Task: estimate the LAK result for Zr2Cu [I4/mcm] (remark: doubtful: it includes the strain energy of another functional's geometry).
Answer: formation energy -0.01 eV per atom
Experimentally, Zr2Cu (I4/mmm) has a formation enthalpy of -32.85 kJ/mol (high-temperature calorimetry).

Q: What does PET-OMat-S (machine-learned potential) give for Ta2W3CrC6 [Cm]?
A: The lowest optical phonon at the zone centre (negative if imaginary) is 128.6 cm⁻¹.

Q: What does HSE06@PBE give for M'-YTaO4 [P2/c] (+1% biaxial strain in the (100) plane)?
A: The calculated band gap is 5.95 eV.
When YTaO4 (P2/c) is measured, the optical gap is 5.1 eV (at an unstated temperature, from absorption and luminescence, on a powder).

Task: estimate the PBE result for NaCaIn3P4 [P-43m].
Answer: lowest optical phonon at the zone centre (negative if imaginary) 62.50 cm⁻¹

Q: What does PBEsol give for AgNiSeTe [R3m] (at 12 GPa)?
A: The volume is 17.1 Å³ per atom.

Task: estimate the PBE result for BeCd3O4 [Cm].
Answer: formation energy -1.27 eV per atom

Q: What does PBE+D3(BJ) give for cadmium chloride (CdCl2) [R-3m] (-1% biaxial strain in the (0001) plane)?
A: The volume is 24.7 Å³ per atom.
When unstrained CdCl2 (R-3m) is measured, the volume is 24.94 Å³/atom (diffraction).

Q: What does PBEsol give for hexagonal cesium cadmium bromide (remark: doubtful)?
A: The hole mass (harmonic mean over directions) is 0.928 m_e.

Task: estimate the PBE result for CaGa5 [F-43m].
Answer: lattice constant a 7.917 Å, density 5.203 g/cm³, mean distance to the nearest neighbour 2.950 Å, shortest distance from Ca to its first shell of neighbours 3.284 Å and longest distance from Ca to its first shell of neighbours 3.428 Å

Q: What does PBE give for beta-AgMgSb?
A: The volume is 22.8 Å³ per atom.
When AgMgSb (I-4c2) is measured, the volume is 22.27 Å³/atom (diffraction).

Task: estimate the rSCAN result for Mo2SSe2Te [P3m1] (+0.75% biaxial strain in the (0001) plane).
Answer: mean electron effective mass 0.60 electron masses

Task: estimate the PBEsol result for ordered In0.5Ga0.5P0.5Sb0.25As0.25 [Cm].
Answer: volume 25.3 Å³ per atom

Task: estimate the PET-OMAD-S (machine-learned potential) result for Si2CGe [P3m1] (-1% biaxial strain in the (0001) plane).
Answer: energy relative to the unstrained cell 1.330 meV/atom and mean in-plane stress, positive in tension -1.546 GPa

Task: estimate the PET-OMat-S+D3(BJ) (machine-learned potential) result for zinc silicon nitride (ZnSiN2) [R3m].
Answer: volume 10.5 Å³ per atom

Task: estimate the AM05 result for Fe3Co2Ni [P4/mmm] (-2.4% biaxial strain in the (001) plane).
Answer: net magnetic moment 2.03 μB per atom

Task: estimate the LDA result for Co3Pd3Ni2 [Pmm2] (remark: doubtful: it includes the strain energy of another functional's geometry).
Answer: formation energy 0.08 eV per atom

Q: What does PBEsol give for fluorite cadmium fluoride [Fm-3m]?
A: The calculated band gap is 2.94 eV.
Experiment gives it a band gap of 8.0 eV (approximate value).

Task: estimate the PBEsol result for HfZr2NbN4 [R3m] (+0.75% uniaxial strain along [0001]).
Answer: volume 11.4 Å³ per atom

Task: estimate the MACE-MPA-0 (machine-learned potential) result for LaYAl2O6 [Imm2].
Answer: volume 10.8 Å³ per atom

Q: What does HSEsol give for ordered Ta0.25Nb0.75P [P1] (Cm order)?
A: The calculated band gap is 0.00 eV.

Q: What does PBEsol give for Sc3YB2N6 [Cm]?
A: The mean electron effective mass is 1.27 electron masses.

Q: What does r2SCAN give for RuVO4 [P-42_1m] (remark: doubtful: it includes the strain energy of another functional's geometry)?
A: The formation energy is -1.94 eV per atom.

Task: estimate the PBEsol result for CoF2 [P42/mnm] (+4.5% shear strain between [100] and [001]).
Answer: largest spin moment on one atom 2.683 μB, energy relative to the unstrained cell 2.664 meV/atom and shear stress 1.676 GPa
In experiments on unstrained CoF2 (rutile, P42/mnm), the ordered moment is 2.57 μB (powder, for Co, neutron diffraction).

Q: What does PBE give for a 2D slab of ordered As2S1.5Se1.5 (+1% biaxial strain in its plane) (remark: doubtful)?
A: The electron affinity is 4.49 eV.

Q: What does PBE give for trigonal tellurium [P3_121] (+2% biaxial strain in the (0001) plane, other dimensions held)?
A: The energy relative to the unstrained cell is 2.568 meV/atom and the mean in-plane stress, positive in tension is 0.571 GPa.

Task: estimate the PET-OMat-S (machine-learned potential) result for Ru3Ge [Pm-3m].
Answer: shear modulus (Hill average) 24.11 GPa, Young's modulus (Hill average) 69.91 GPa, elastic constant C11 252.1 GPa, elastic constant C12 221.2 GPa, elastic constant C44 32.52 GPa and Poisson's ratio (Hill average) 0.450

Q: What does PET-OMAD-S (machine-learned potential) give for La2NP [R-3m]?
A: The bulk modulus is 89 GPa.

Task: estimate the PET-OMat-S (machine-learned potential) result for IrPt3 [P4/mmm] (+2.4% shear strain between [100] and [001]).
Answer: energy relative to the unstrained cell 2.777 meV/atom and shear stress 2.415 GPa

Task: estimate the PBE result for PtNiGeSi [Pmn2_1].
Answer: longest distance from Ni to its first shell of neighbours 3.056 Å

Task: estimate the HSE06 result for AgF2H [R-3m].
Answer: calculated band gap 3.71 eV

Task: estimate the PET-OMat-S (machine-learned potential) result for a 2D slab of SnPbSeTe (remark: doubtful: it includes the strain energy of another functional's geometry).
Answer: formation energy -0.37 eV per atom

Q: What does PBE give for GeSi2O6 [C2] (+1.5% biaxial strain in the (010) plane)?
A: The energy relative to the unstrained cell is 1.679 meV/atom and the mean in-plane stress, positive in tension is 1.514 GPa.